Computed values

Q: What does PBEsol give for HfZrO4 (space group P-4m2)?
A: The calculated largest gap near EF is 4.220 eV and the calculated HOMO-LUMO gap is 4.220 eV.

Task: estimate the r²SCAN+D3(BJ) result for the point defect V_As (q = 0) (next to 2 Ga and 2 In) in GaIn2PAs2 (space group Imm2) (30-atom cell) (remark: doubtful: the moment doesn't fit the electron count, so bands are partly filled on this k-mesh).
Answer: calculated largest gap near EF 1.025 eV and calculated HOMO-LUMO gap 0.000 eV

Task: estimate the HSE06@PBE result for the point defect C_Ge (site 3 of 4) in ordered Si0.5Ge0.5 (space group Pmm2) (1 in 12) (remark: doubtful: the k-points may have missed a band edge, or a crossing of bands).
Answer: calculated largest gap near EF 0.953 eV and calculated HOMO-LUMO gap 0.953 eV
Experimentally, Si0.5Ge0.5 (alloy, amorphous) has an optical gap of 1.43 eV (film, hydrogenated a-Si,Ge:H, about 50 at.% Ge, magnetron sputtered, Tauc plot).

Task: estimate the HSEsol result for MoWSTe3 (space group P3m1).
Answer: calculated largest gap near EF 0.650 eV and calculated HOMO-LUMO gap 0.650 eV

Task: estimate the PBE0@PBE result for In4GaP5 (space group Cm).
Answer: calculated largest gap near EF 1.705 eV and calculated HOMO-LUMO gap 1.705 eV
When Ga0.2In0.8P (alloy, F-43m) is measured, the band gap is 1.54 eV (single crystal, 300 K, direct, absorption).

Task: estimate the HSE06 result for Cd3SeTe2 (space group Cm).
Answer: calculated largest gap near EF 1.321 eV and calculated HOMO-LUMO gap 1.321 eV

Task: estimate the PBEsol result for Ba substituting for K in KCl (space group Pm-3m) (1 in 16).
Answer: calculated largest gap near EF 5.355 eV and calculated HOMO-LUMO gap 0.000 eV
In the lab, undoped KCl (phase not stated) shows a band gap of 8.7 eV (crystal band edge).

Task: estimate the LDA result for Sn2InCuP4 (space group I-4).
Answer: calculated largest gap near EF 0.268 eV and calculated HOMO-LUMO gap 0.268 eV

Task: estimate the HSE06 result for MgZnO2 (space group R-3m) (under -1.5% of biaxial strain in the (0001) plane ({111} on the underlying cubic axes)).
Answer: calculated largest gap near EF 4.575 eV and calculated HOMO-LUMO gap 4.575 eV
In the lab, MgZnO2 (alloy, P63mc) shows a band gap of 4.5 eV (film).

Q: What does PBE+D3(BJ) give for ordered WS1.5Te0.5 (space group P3m1)?
A: The calculated largest gap near EF is 0.512 eV and the calculated HOMO-LUMO gap is 0.512 eV.

Task: estimate the rSCAN result for the point defect Ca_Li (q = 0) in Li2CaSiO4 (lithium calcium orthosilicate) (space group I-42m) (32-atom cell).
Answer: calculated largest gap near EF 5.509 eV and calculated HOMO-LUMO gap 0.449 eV

Task: estimate the PBEsol result for the point defect I_Se (site 8 of 9) in ordered CdS0.1Se0.9 (space group P1) (1 in 18).
Answer: calculated largest gap near EF 0.446 eV and calculated HOMO-LUMO gap 0.000 eV